Computed values

At the r2SCAN with HSE06 band edges level, Mg on In's site in PrInO3 in Pnma (in the growth that favours it most) shows a formation energy ΔE$_{f}$ with the Fermi level at the center of the bandgap of 0.15 eV.

According to r2SCAN meta-GGA, Ca$_{17}$Mg$_{11}$Al in Cm has a main component V$_{zz}$ of the EFG tensor at Al of 1.35 ×10²¹ V/m², an Al quadrupolar asymmetry parameter η$_{Q}$ of 0.07, a magnitude of the Al quadrupole coupling constant of 4.78 MHz and a highest Al NQR frequency of 1.43 MHz.

At the r2SCAN meta-GGA level, Y$_{3}$Rh$_{2}$PtZn$_{3}$ in P$\bar{6}$2m shows a main component V$_{zz}$ of the EFG tensor at Pt of 3.18 ×10²¹ V/m² and a Pt quadrupolar asymmetry parameter η$_{Q}$ of 0.00.

According to r2SCAN + SOC, Co$_{2}$PdPt$_{6}$ in C2/m has a Co orbital moment for magnetization along [0.08 0 1] of 0.065 μB, a Pd orbital moment for magnetization along [0.08 0 1] of -0.011 μB, a Co orbital moment for magnetization along the b axis of 0.066 μB and a Pd orbital moment for magnetization along the b axis of -0.005 μB.

At the r2SCAN + SOC level, Hf$_{3}$FeRu$_{2}$ in P4/mmm shows a MAE/V of -0.50 MJ/m³ and a magnetocrystalline anisotropy energy of -0.31 meV per magnetic atom.

According to r2SCAN with HSE06 band edges, a substitutional vanadium impurity at the magnesium site in wurtzite-derived Mg$_{2}$PN$_{3}$ has a ZPL for capture of a valence-band hole (initial charge state 0) of 2.57 eV, a lattice reorganization energy λ (h⁺ capture, initial q = 0) of 0.88 eV, a ⟨ħω⟩ (h⁺ capture, initial q = 0) of 75 meV, a lower-bound estimate of the Huang–Rhys parameter S for hole trapping in charge state 0 of 11.7, a classical hole capture barrier (q = 0) of 0.81 eV and a luminescence peak if a centre of charge 0 captures a hole radiatively of 1.69 eV.

At the HSE06 hybrid DFT level, a native selenium interstitial ($\mathrm{Se_{i}}$) in Sn$_{2}$TeSe$_{6}$ in C2/m (remark: further charges may be stable) shows an ε(2+/0) − E$_{v}$ of 0.32 eV and an E$_{c}$ − ε(2+/0) of 0.27 eV.

At the r2SCAN+rVV10 with HSE06 band edges level, F on O's site in TeOF2 in P21 (site 2a at 0.2 0.54 0.94, in the growth that favours it most) (remark: further charges may be stable) shows a ΔE$_{f}$(q = +1) with the Fermi energy at the VBM of -2.32 eV and a ΔE$_{f}$(q = 0) with the Fermi energy at the VBM of 1.42 eV.

According to r2SCAN + SOC, TaVRhIr in I$\bar{4}$m2 has an orbital magnetic moment of vanadium with spins along [2 0 $\bar{1}$] of -0.016 μB and an orbital magnetic moment of rhodium with spins along [2 0 $\bar{1}$] of 0.000 μB.

At the r2SCAN meta-GGA level, YSc$_{3}$Pt$_{2}$ in Pmc2$_{1}$ shows an Y quadrupolar asymmetry parameter η$_{Q}$ of 0.12.

At the r2SCAN meta-GGA level, HoPtGe$_{2}$ in Immm shows a main component V$_{zz}$ of the EFG tensor at Pt of 6.11 ×10²¹ V/m² and a Pt quadrupolar asymmetry parameter η$_{Q}$ of 0.84.

At the r2SCAN + SOC level, p-type conduction in InSbTe$_{2}$ in R3m (remark: The undoped crystal's own electrons and holes change the coefficient by 10 μV/K or more up to 10²⁰ per cm³ at 300 K, up to 10²⁰ at 600 K and up to 10²⁰ at 900 K, and the second set's often at heavier doping and lower temperature too. Those values hang on the overlap, and on giving electrons and holes the same relaxation time. r2SCAN can close a real gap. HSE06 gives these bands no gap) shows a Seebeck coefficient at 900 K and a carrier concentration of 1e+18 cm⁻³ of 1 μV K⁻¹ and a Seebeck coefficient at 900 K and a carrier concentration of 1e+19 cm⁻³ of 6 μV K⁻¹.

At the r2SCAN+U level, PrCu3Fe4O12 in Im-3 (at 300 K) shows a frequency at 50% cumulative lattice thermal conductivity of 65 1/cm and a frequency at 90% cumulative lattice thermal conductivity of 193 1/cm.

At the r2SCAN meta-GGA level, MgIn$_{11}$ in P4/mmm shows an E_above_hull of 22 meV per atom.

At the r2SCAN meta-GGA level, Sc$_{8}$Fe$_{2}$Ag in Imm2 shows a Weiss temperature of -57 K.

At the r2SCAN+rVV10 and r2SCAN level, C4H7LiO2 in P21/c shows a polaronic electron mass of 10 m_0.

At the r2SCAN+rVV10 level, LaScO$_{3}$(010) covered by Ir(001) (remark: this method failed a lab check: a work of adhesion's change between two substrates) shows an interfacial work of separation of 1.40 J m⁻², a work of adhesion (limited to the metal's work of cohesion) of 1.40 J m⁻² and an equilibrium contact angle of 127 deg.

At the r2SCAN+rVV10 with dielectric-dependent hybrid r2SCAN band edges level, the GaP(100)/InGaP$_{2}$(001) [zincblende (100)] interface, coincidence cell 3 (remark: not checked against measurements) shows a valence band step from InGaP$_{2}$ to GaP of -0.14 eV.

According to HSE06 + SOC, holes in CaMg5Bi4 in P-3m1 has a maximum power factor per unit relaxation time (PF/τ) at 600 K of 7.1 ×10¹⁰ W/(m K² s) and a maximum power factor per unit relaxation time (PF/τ) at 900 K of 13 ×10¹⁰ W/(m K² s).

According to r2SCAN + SOC, BaPdAs$_{2}$ in Cmcm (remark: The undoped crystal's own electrons and holes change the coefficient by 10 μV/K or more up to 10²¹ per cm³ at 300 K, up to 10²¹ at 600 K and up to 10²¹ at 900 K, and the second set's often at heavier doping and lower temperature too. Those values, of which some even have their sign reversed, hang on the overlap, and on giving electrons and holes the same relaxation time. r2SCAN can close a real gap) has an undoped b-axis Seebeck coefficient at 300 K of -7 μV K⁻¹.

At the BLYP, Reuss's bound, as under hydrostatic pressure level, alpha-germanium telluride in R3m shows an incompressibility of 6 GPa. When it is measured, the bulk modulus is 38.7 GPa (rhombohedral, ceramic, 300 K, derived from ultrasonic sound velocities).

According to r2SCAN+rVV10, Pd(SO4)2 in C2/m (at 300 K) has a median group velocity of heat-carrying phonons along the direction of lowest thermal conductivity of 1.1 km/s and a median heat-carrier lifetime in the least thermally conductive direction of 6.1 ps.

At the HSE06 + SOC level, electrons in the conduction band of K$_{5}$AuP$_{2}$ in P6$_{3}$/mmc shows a Seebeck coefficient at 300 K and a carrier concentration of 1e+20 cm⁻³ of -47 μV K⁻¹.

According to r2SCAN + SOC, holes in YAsTe in Pnma (remark: The undoped crystal's own electrons and holes change the coefficient by 10 μV/K or more up to 10²¹ per cm³ at 300 K, up to 10²¹ at 600 K and up to 10²¹ at 900 K, and the second set's often at heavier doping and lower temperature too. Those values, of which some even have their sign reversed, hang on the overlap, and on giving electrons and holes the same relaxation time. r2SCAN can close a real gap. HSE06 gives these bands no gap) has a Seebeck coefficient at 600 K and a carrier concentration of 1e+21 cm⁻³ of 1 μV K⁻¹.

At the r2SCAN meta-GGA level, La4IrSb in P21/m shows an average Bader volume of La of 29.1 Å³, an average Bader volume of Ir of 35.0 Å³ and an average Bader volume of Sb of 45.5 Å³.

According to r2SCAN with HSE06 band edges, a substitutional chromium impurity at the hafnium site (CrHf) in ordered Hf$_{0.25}$Zr$_{0.75}$O$_{2}$ in I$\bar{4}$2m has an ε(2+/+) − E$_{v}$ of 1.94 eV, an E$_{c}$ − ε(2+/+) of 3.89 eV, an ε(+/0) − E$_{v}$ of 2.05 eV, an E$_{c}$ − ε(+/0) of 3.78 eV, an ε(0/−) − E$_{v}$ of 2.65 eV and an E$_{c}$ − ε(0/−) of 3.18 eV.

At the r2SCAN meta-GGA level, 197Au Mössbauer spectroscopy of Ba$_{2}$PtAu in Amm2 shows a Mössbauer quadrupole splitting of gold of 1.73 mm/s, a main component V$_{zz}$ of the EFG tensor at Au of 16.1 ×10²¹ V/m² and an Au quadrupolar asymmetry parameter η$_{Q}$ of 0.24.

At the r2SCAN meta-GGA level, the 193Ir Mössbauer spectrum of Mg3IrAg in Cmcm shows a Mössbauer quadrupole splitting of iridium of -1.29 mm/s, a main component V$_{zz}$ of the EFG tensor at Ir of -8.33 ×10²¹ V/m² and an Ir quadrupolar asymmetry parameter η$_{Q}$ of 0.15.

At the r2SCAN meta-GGA level, Sc$_{6}$FeIr$_{5}$ in Immm shows a formation energy from the elements of -0.94 eV per atom.

At the r2SCAN meta-GGA level, hafnium pyroarsenate in C2/c shows an α$_{h}$ of 6.77.

At the r2SCAN with HSE06 band edges level, a native oxygen interstitial ($\mathrm{O_{i}}$) in wolframite-type scandium tantalate shows a luminescence peak if a centre of charge -1 captures a hole radiatively of 0.91 eV and a photoluminescence linewidth at 300 K for recombination of a valence-band hole with the defect in charge state -1 of 0.84 eV.

At the r2SCAN+rVV10 level, La$_{3}$MnBi$_{5}$ in P6$_{3}$/mcm shows an E_above_hull of 39 meV per atom.